Within PET-OMat-S (machine-learned potential), tetragonal germanium disulfide [I-42d] is found to have a mean atomic volume of 25.6 A^3/atom. In the lab, it shows a volume of 22.88 Å³/atom (diffraction).